crystal, symmetry, measured, method, result
Au2 Rh1 Zn2, "Cmmm, no. 65", -, DFT (r2SCAN), worst-axis ρ_0λ 15.2 ×10⁻¹⁶ Ω m²
Si, "Cm, no. 8", "Si (Fd-3m): volume 20.02 Å³/atom (300 K, diffraction)", DFT (r2SCAN), mean atomic volume 21.4 Å³ per atom
Cu1 K1 S4 Sc2, "Cmcm, no. 63", -, DFT (r2SCAN), electron effective mass along [100] 0.43 m_e; effective electron mass in the b direction 1.9 m_e; electron effective mass along c 4.5 m_e
H4 Pa2 Te3, "C2/m, no. 12", -, DFT (r2SCAN), electron density-of-states effective mass 17 m_e; N_c at 300 K 1.7e+21 cm^-3; energy separation to the next conduction band 0.01 eV; valence-band hole effective mass 1.1 m_e; density-of-states mass m_d* for holes 2.9 m_e; effective valence band density of states (300 K) 1.2e+20 cm^-3
Al16 Fe3 Y4, "P4/mmm, no. 123", -, DFT (r2SCAN), magnetic moment per atom 0.00 μB per atom
Ag4 Ga3 La2 Zn1, "P-4m2, no. 115", -, DFT (r2SCAN), 3d-projected electron count per Zn site in the occupied bands 10; normalized first moment of the occupied Zn 3d projected density of states about E_F -7.40 eV; 4s-projected electron count per Ga site in the occupied bands 1.3; normalized first moment of the occupied Ga 4s projected density of states about E_F -6.37 eV; 4p-projected electron count per Ga site in the occupied bands 2.6; normalized first moment of the occupied Ga 4p projected density of states about E_F -2.21 eV
YPd3Ga4, P4/mmm, -, DFT (r2SCAN), "optical dielectric constant (real part, 633 nm) -11; ε″(633 nm) 10"
Ti4Nb3Pd, Pmmm, -, DFT (r2SCAN), stiffness coefficient c44 26.3 GPa; stiffness coefficient c55 34.9 GPa; stiffness coefficient c66 13.5 GPa
B4 Fe3 O12 Pa1, "P1, no. 1", -, r2SCAN+U, electron density-of-states effective mass 18 m_e; N_c at 300 K 2e+21 cm^-3; energy offset of the next same-spin conduction band 0.00 eV; energy of the opposite-spin conduction band minimum above the CBM 0.04 eV; density-of-states mass m_d* for holes 20 m_e; effective valence band density of states (300 K) 2.2e+21 cm^-3
Au12 Mn1 Pd6, "R-3, no. 148", -, DFT (r2SCAN), modulus of the palladium nuclear quadrupole coupling e²Qq/h 43.0 MHz; highest-frequency Pd NQR line 12.6 MHz
Al1 C3 Hf4, "P63/mmc, no. 194", -, DFT (r2SCAN), CIELAB lightness L* 76; a* (CIELAB colour) 0.00; CIELAB yellow-blue coordinate b* 8; C* (CIELAB color) 8
Cu3 In3 Sr1, "Pmmn, no. 59", -, DFT (r2SCAN), plasma energy ħω_p 4.49 eV; Fermi-surface rms average of v_F 7.19 ×10⁵ m/s; ρ_0 × λ 18.6 ×10⁻¹⁶ Ω m²; lowest Drude plasma frequency 3.66 eV; highest plasma frequency ω_p in any direction 5.34 eV; product of bulk resistivity and mean free path (ρ_0λ) along the optimal axis 13.1 ×10⁻¹⁶ Ω m²